Crystal & Space group & System & lab value & Theory & Remark & Result \\
\hline
Al$_2$InSc$_3$N$_6$ & P3m1 & at 2 GPa & - & DFT (PBEsol) & without LO-TO splitting & ω$_{max}$(Γ) 707 cm^-1 \\
rock-salt lithium bromide & Fm-3m & - & optical gap 7.2 eV (lowest absorption peak) & DFT (r2SCAN) & - & computed E$_{gap}$ 6.0 eV \\
HfSSe & P3m1 & - & - & MS2 & - & computed minimum direct band gap 1.754 eV \\
Mo$_3$Ta & R-3m & - & - & DFT (PBEsol) & - & ρ 12.28 g/cc; mean nearest-neighbor separation 2.736 Å; a 8.928 Å; unit-cell edge length c 2.755 Å; mean Ta-site bond distance (CN = 8) 2.741 Å \\
GaInN2 & Pmc21 & Pm order with 67% unlike pairs & - & DFT (LDA) & - & ρ 6.803 g/cc; mean nearest-neighbor separation 1.982 Å \\
CrV$_2$Ca$_2$O$_8$ & C2/m & - & - & PBE+U & - & volume per atom 12 Å^3/atom \\
GaScYN$_3$ & Imm2 & lattice parameters set to YScInN$_3$ values & - & DFT (PBE) & - & computed E$_{gap}$ 1.2 eV \\
AuInPtSn & F-43m & - & - & revPBE & - & computed E$_{gap}$ 0.0 eV \\
ZnHgMg$_2$O$_4$ & P4mm & applied [110]–[001] shear of +2.4% & - & DFT (PBE) & - & mean nearest-neighbor separation 2.069 Å; shortest Mg nearest-neighbour distance 2.009 Å; d$_{max}$ from Mg to its first coordination shell 2.147 Å \\
Pt$_3$PdSiGe$_3$ & Pm & (001) plane strained biaxially by -1.5% & - & DFT (PBEsol) & - & volume per atom 16 Å^3/atom \\
NbTaLiNaO$_6$ & C2 & (100) plane strained biaxially by -2% & - & DFT (PBE) & - & computed minimum direct band gap 3.922 eV \\
ScBiFe2O6 & R3 & - & - & DFT (PBE) & - & a 5.414 Å; unit-cell edge length c 14.09 Å; ρ 6.431 g/cc; mean nearest-neighbor separation 2.016 Å \\
Sn$_3$MgO$_4$ & P4mm & at 3 GPa & - & DFT (PBE) & - & volume per atom 17 Å^3/atom \\
ZrHfPb$_2$O$_6$ & I4mm & - & - & DFT (PBEsol) & - & heat of formation -2.6 eV/atom \\
InGa5Al2S8 & P3m1 & - & - & PET-OMAD-S+D3(BJ) (machine-learned potential) & - & heat of formation -0.8 eV/atom \\
Ba2H3NO6 & P-62m & - & volume 13.09 Å³/atom (150 K, diffraction) & PBE+D4 & - & volume per atom 14 Å^3/atom \\
cubic BaSnO3 & Pm-3m & - & volume 13.87 Å³/atom (diffraction) & DFT (r2SCAN) & - & volume per atom 14 Å^3/atom \\
Al$_2$TaTi & P4/mmm & - & - & PET-OMat-S (machine-learned potential) & - & lowest zone-center optical phonon frequency (negative if imaginary) 128.1 cm^-1 \\
PbTiN2 & R-3m & at 8 GPa & - & DFT (PBE) & - & a 3.146 Å; unit-cell edge length c 17.71 Å; ρ 9.290 g/cc; mean nearest-neighbor separation 2.234 Å; shortest Pb nearest-neighbour distance 2.617 Å; d$_{max}$ from Pb to its first coordination shell 2.617 Å \\
In2GaSb3 & P-3m1 & - & - & MACE-MPA-0 (machine-learned potential) & without LO-TO splitting & ω$_{max}$(Γ) 102 cm^-1 \\
caesium hexachloroplatinate & Fm-3m & under uniaxial strain of -0.75% in the [001] direction & unstrained Cs2PtCl6 (Fm-3m): density 4.197 g/cm³ & DFT (PBE) & - & ρ 3.774 g/cc; mean nearest-neighbor separation 2.663 Å; shortest Pt nearest-neighbour distance 2.353 Å; d$_{max}$ from Pt to its first coordination shell 2.353 Å; mean ε$_{trans}$ 0.218 % \\
NaLiTe2 & P3m1 & - & - & WC & - & heat of formation -0.7 eV/atom \\
TiNbB2 & P4/mmm & - & - & DFT (PBE) & - & orientation-averaged ρλ product 9.254 10⁻¹⁶ Ω m²; resistivity–mean free path product in the basal plane 9.307 10⁻¹⁶ Ω m²; ρ$_0$ × λ (∥ c) 9.149 10⁻¹⁶ Ω m²; ν$_H$ 0.248; longitudinal sound velocity v$_l$ (polycrystalline) 8.098 km/s; transverse sound velocity v$_t$ of the polycrystalline aggregate 4.688 km/s \\
SnPbGa$_{12}$ & P4/mmm & at 6 GPa & - & DFT (PBEsol) & doubtful & density of states N(E) averaged over approximately E$_F$ ± 0.4 eV 0.495 states/eV per atom \\
Ni$_2$MnIn$_3$O$_9$ & Cmcm & - & - & PBE+U & - & volume per atom 12 Å^3/atom \\
AlInScN$_3$ & P3m1 & - & - & DFT (PBE) & - & average electron effective mass 0.54 m0 \\
magnesium metagermanate & C2/m & - & - & DFT (PBE) & - & orientationally averaged effective hole mass (harmonic average) 2.885 m0 \\
Fe2Ni & P-3m1 & - & - & vdW-DF-C09 & - & density of states N(E) averaged over approximately E$_F$ ± 0.2 eV 1.020 states/eV per atom; average v$_F$ 2.884 10⁵ m/s; spin polarization near E$_F$ -62.01 %; largest local magnetic moment (spin contribution) 2.553 μB \\
ordered Hg$_{0.5}$Zn$_{0.5}$Te & P-4m2 & biaxially strained by +3% in the (110) plane, cell otherwise fixed & - & PET-OMat-S (machine-learned potential) & - & E$_{strained}$ − E$_{unstrained}$ 13.79 meV per atom; direction-averaged in-plane stress σ$_{ip}$ (positive for tension) 2.086 GPa \\
Rb3VF8 & P63mc & - & - & DFT (r2SCAN) & - & net spin moment 0.0 Bohr magnetons per atom \\
CuNb & R-3m & - & - & SevenNet-l3i5 (machine-learned potential) & - & volume per atom 16 Å^3/atom \\
Ta$_2$ScYO$_8$ & P2 & (001) plane strained biaxially by +1.5% & - & DFT (PBEsol) & - & d$_{max}$ from Sc to its first coordination shell 2.227 Å; lattice strain perpendicular to the (001) planes -1.123 % \\